DFT results

When a (101)-oriented surface of BaAg2GeS4 (I-42m, No. 121) is calculated with r2SCAN meta-GGA, the surface energy is 0.5 J/m².
When the neutral point defect Va_O in ScAl(BO3)2 (R-3, No. 148) is calculated with HSE06 hybrid DFT, the change of the net moment by a vacancy is 0.00 μB.
When TbCuGe (P63mc) is calculated with r2SCAN meta-GGA (remark: 4f moments left out), the magnetic moment is 0.0 μB per atom.
We ran r²SCAN+rVV10 on Ba2IrO4 (I4/mmm, No. 139) and found that its formation energy is -2.2 eV per atom.
We ran revTPSS on Mo8Ga41 (R-3, No. 148) and found that its density is 7.23 g/cm³ and its states at Fermi level is 0.41 per eV per atom.
We ran DD-RSH-CAM with spin-orbit coupling on CdZnS2 (P-4m2) and found that its computed excess of the least direct gap over the band gap by DD-RSH-CAM is 0.00 eV.
We ran r²SCAN+rVV10 on beta-gallium oxyhydroxide and found that its formation energy is -1.8 eV per atom. In experiments on GaO(OH) (Pnma), the formation enthalpy is -705.1 kJ/mol (powder, from solubility measurements and heat-capacity entropy).
We ran the study of a defect (r²SCAN+rVV10, against HSE06's band edges) on the point defect Ni_In in In4As3P (Pmm2, No. 25) and found that its defect's formation energy in mid-gap, under the growth that favours it is 1.97 eV and its defect's formation energy in mid-gap on its cheapest site, under the growth that favours it is 1.97 eV.
When Bi3Te2S (P-3m1, No. 164) is calculated with r2SCAN meta-GGA, the formation energy is -0.2 eV per atom.
When GdNi2Al3 (P6/mmm) is calculated with r²SCAN, from the Fermi surface, the mean plasma frequency is 3.67 eV.
We ran r2SCAN meta-GGA on MgCd2ZnSe4 (I-4) and found that its magnetic moment is 0.0 μB per atom.
When YHfF7 (P21, No. 4) is calculated with r2SCAN meta-GGA, the formation energy is -4.2 eV per atom.
When Hf7Pd16AgSn8 (Fm-3m, No. 225) is calculated with r2SCAN meta-GGA, the density is 11.84 g/cm³, the energy above competing phases is 50 meV/atom, the cohesive energy is 5.03 eV/atom and the states at Fermi level is 0.31 per eV per atom.
When a (0001)-oriented surface of dibarium nitride (Ba2N) (R-3m, No. 166) is calculated with r²SCAN+rVV10, the surface energy is 0.4 J/m².
When Ta2W2O11 (R-3m, No. 166) is calculated with r²SCAN+rVV10, the volume is 15 Å³ per atom.
We ran r2SCAN meta-GGA on Ta2W5 (R-3m, No. 166) and found that its phonon-limited resistivity at 300 K along the best direction in r2SCAN is 4.48 μΩ cm, its ratio of the highest to the lowest resistivity by direction in r2SCAN is 1.20, its phonon-limited resistivity at 77 K by Ziman's formula in r2SCAN is 0.66 μΩ cm, its rise of the phonon-limited resistivity with temperature at 300 K in r2SCAN is 0.367 % per K, its Drude lifetime of the electrons at 300 K in r2SCAN is 26.4 fs and its plasma energy in r2SCAN is 6.25 eV.
We ran r2SCAN meta-GGA on a (210)-oriented surface of HfZr2O (Pnna, No. 52) (remark: on (210)) and found that its barrier to splitting gaseous N2 in r2SCAN is 0.00 eV.
We ran TASK on BaZn2O3 (Immm) and found that its computed excess of the least direct gap over the band gap in TASK is 0.57 eV.
When La2O2Te (I4/mmm) is calculated with r²SCAN+rVV10, the density is 6.57 g/cm³, the energy above competing phases is -220 meV/atom and the cohesive energy is 6.67 eV/atom.
We ran r2SCAN meta-GGA on Pb7ScTi8O24 (P4mm, No. 99) and found that its magnetic moment is 0.0 μB per atom.
We ran r2SCAN meta-GGA on Mn3Ru2Si3 (P63/mcm) and found that its volume is 14 Å³ per atom.
We ran r²SCAN+U on W7MoSi16O48 (C2, No. 5) and found that its density is 4.86 g/cm³ and its energy above competing phases is 92 meV/atom.
When a (110)-oriented surface of Ti3PdZn2 (P4mm, No. 99) is calculated with r2SCAN meta-GGA, the work function is 4.3 eV.
We ran DD-RSH-CAM with spin-orbit coupling on SrWN3 (P1, No. 1) and found that its computed excess of the least direct gap over the band gap by DD-RSH-CAM is 0.29 eV.
When AgPtPS2 (Cmc21) is calculated with r2SCAN meta-GGA, the magnetic moment is 0.0 μB per atom.
We ran r²SCAN, from the Fermi surface on W2Si (Fddd, No. 70) and found that its mean plasma frequency is 3.32 eV.
When AgHg2GaS4 (I-42m, No. 121) is calculated with r²SCAN+rVV10, the bulk modulus is 66 GPa.
We ran r2SCAN meta-GGA on the (20-1) surface of La3RuGe3 (C2/m) (remark: on (20−1), C next to La, H to La and Ru) and found that its barrier to splitting adsorbed CH4 in r2SCAN is 0.83 eV, its barrier to splitting gaseous CH4 in r2SCAN is 0.672 eV, its energy of CH4's fragments side by side in r2SCAN is -0.07 eV and its transition-state energy for splitting CH4 in r2SCAN is 0.67 eV.
We ran r2SCAN meta-GGA on KPrMo2O8 (I-4, No. 82) and found that its shear modulus is 36 GPa and its Young's modulus is 93 GPa.
We ran r2SCAN meta-GGA on SrAg11 (I41/amd, No. 141) and found that its density is 8.92 g/cm³, its energy above competing phases is 20 meV/atom, its cohesive energy is 2.85 eV/atom and its states at Fermi level is 0.28 per eV per atom.
We ran RPA, on RPBE's structures on the (001) surface of Nb3B4 (Immm) and found that its adsorption energy of CO in the RPA is -2.57 eV.
We ran r²SCANh on Y8Ti4Sn3SiO28 (P2/m, No. 10) and found that its magnetic moment is 0.0 μB per atom.